DFT results

Formula & Symmetry & Case & Method & Remark & Result & observed \\
\hline
monoclinic calcium metavanadate (CaV$_2$O$_6$) & C2/m, No. 12 & - & LAK & - & volume 14 Å³ per atom & - \\
B1 lithium chloride & - & - & PBE+D3 & - & lattice constant a 5.036 Å & a = 5.14 Å (cubic, 298 K, asymmetric X-ray film method) \\
ilmenite nickel titanium trioxide & - & - & vdW-DF2 & - & volume 11 Å³ per atom & volume 10.11 Å³/atom (diffraction) \\
PbFCl-type barium chlorofluoride & - & - & HSE06+D3 & - & volume 23 Å³ per atom & volume 23.56 Å³/atom (diffraction) \\
delafossite copper indium oxide & - & - & r2SCAN0 & - & formation energy -1.4 eV per atom & - \\
rhombohedral manganese bismuth telluride (Bi$_2$MnTe$_4$) & R-3m, No. 166 & - & HSE06+D3 & D3 may have made this false; in its own antiferromagnetic order & magnetic moment 0.0 μB per atom & - \\
NaCl-type lanthanum mononitride & - & - & PBE+D3 & - & volume 18 Å³ per atom & volume 18.50 Å³/atom (diffraction) \\
Fe2TiO4 & Imma & - & HSEsol & - & formation energy -2.3 eV per atom & Fe2TiO4 (spinel, Fd-3m): formation enthalpy -1501.2 kJ/mol (298 K) \\
bertrandite (Be$_4$Si$_2$O$_7$(OH)$_2$) & - & - & revPBE+D3 & - & bulk modulus 70 GPa & bulk modulus 72 GPa (bertrandite, high-pressure X-ray diffraction) \\
B20 iron monosilicide & - & - & vdW-DF2 & - & calculated least direct gap 0.21 eV & smallest direct gap 0.07 eV (cubic FeSi (B20), single crystal, 7 K, spectroscopic ellipsometry) \\
α-CoI2 & P-3m1 & - & revPBE & it relaxed far from the starting structure; in its own antiferromagnetic order & magnetic moment 0.0 μB per atom & - \\
orthorhombic PdSe2 & Pbca & - & r2SCAN meta-GGA & - & cohesive energy 3.38 eV per atom & - \\
magnetite (triiron tetraoxide) & Fd-3m, No. 227 & - & r2SCAN+D4 & - & formation energy -1.7 eV per atom & formation enthalpy -1.6559 eV/atom (magnetite, α, 298 K) \\
P-phase NaNbO3 & Pbcm & on the r2SCAN structure & HSE06 hybrid DFT & - & calculated least direct gap 3.87 eV & smallest direct gap 4.45 eV (295 K, spectroscopic ellipsometry) \\
K2B4O7 & P-1 & - & vdW-DF-cx & - & lattice constant a 6.510 Å; lattice constant b 9.585 Å; lattice constant c 10.424 Å; cell angle α 89.39 degrees; cell angle β 77.19 degrees; cell angle γ 78.68 degrees & - \\
triclinic tungsten(VI) oxytetrafluoride (WOF$_4$) & P-1, No. 2 & - & DFT-LDA & - & formation energy -2.8 eV per atom & WOF4 (C2/m): formation enthalpy -2.4087 eV/atom (298.15 K) \\
tetragonal bismuth copper selenium oxide (BiCuOSe) & P4/nmm, No. 129 & - & DFT-LDA & - & formation energy -0.8 eV per atom & - \\
hcp elemental magnesium & P6$_3$/mmc, No. 194 & - & HSEsol & - & elastic constant C33 73.7 GPa; elastic constant C44 22.8 GPa; elastic constant C66 17.9 GPa & C33 59.4 GPa (hexagonal, single crystal), C44 16.7 GPa (hcp, single crystal, 298 K), C66 16.8 GPa (hcp, single crystal) \\
half-Heusler LiCdP & F-43m, No. 216 & - & DFT (PBE) & - & formation energy -0.5 eV per atom & - \\
Er2CdS4 & Fd-3m & - & r2SCANh & 4f levels left out & calculated least direct gap 2.16 eV & optical gap 1.8 eV (spinel, approximate, optical absorption) \\
iron(II) orthosilicate olivine & - & - & r2SCAN+D3 & D3 may have made this false & calculated least direct gap 0.41 eV & - \\
Heusler Co2FeGe & Fm-3m & - & BLYP & - & lattice constant a 5.835 Å & a = 5.738 Å (298 K) \\
orthorhombic Ca$_{10}$Ge$_{16}$B$_6$O$_{51}$ & Pba2, No. 32 & - & DFT (PBEsol) & - & volume 11 Å³ per atom & - \\
LBO (LBO) & - & structure from r2SCAN relaxation & QSGW with the vertex & - & calculated least direct gap 11.22 eV & band gap 7.78 eV (298 K, direct) \\